Calculated properties

Calculations on a free-standing 2D crystal of S3SeSnTa (+4% equibiaxial in-plane strain) with DFT (PBEsol) yield a density of states within about 0.2 eV of the Fermi level of 0.332 states/eV per atom, an energy relative to the unstrained cell of 26.00 meV/atom and a mean in-plane stress, positive in tension of 2.615 N/m.
Calculations on AgNSn (space group P63mc) with DFT (r2SCAN) yield a density of states within about 0.2 eV of the Fermi level of 0.030 states/eV per atom.
Calculations on NbMoO5 (space group Amm2) (on the lattice of VMoO5) with hybrid DFT (HSE06) yield a net magnetic moment of 0.1 μB/atom.
When unstrained Se (P3221) is measured, the volume is 27.10 Å³/atom (diffraction). With PBE+D3(BJ), we obtain for trigonal elemental selenium ([0001] axis strained uniaxially by +2%) a volume of 24 Å³/atom.
When Si0.5Ge0.5 (diamond-type random alloy, Fd-3m) is measured, the highest zone-centre phonon is 490 cm⁻¹ (film, 300 K, Raman scattering). With GFN1-xTB (tight binding), we obtain for ordered Si0.5Ge0.5 (space group P63/mmc) ([11-20] axis strained uniaxially by -1.2%) (remark: without LO-TO splitting) a highest zone-center phonon frequency of 391 cm-1.
Calculations on a free-standing 2D crystal of MoReS4 (+6% equibiaxial in-plane strain) with DFT (PBEsol) yield a density of states within about 0.2 eV of the Fermi level of 0.685 states/eV per atom, an energy relative to the unstrained cell of 63.40 meV/atom and a mean in-plane stress, positive in tension of 5.059 N/m.
With PBE+U, we obtain for Ir2MnO9Sr3 (space group P63mc) a volume of 13 Å³/atom.
Calculations on Hf2ZrSe6 (space group P-31m) with DFT (LDA) yield a volume of 23 Å³/atom.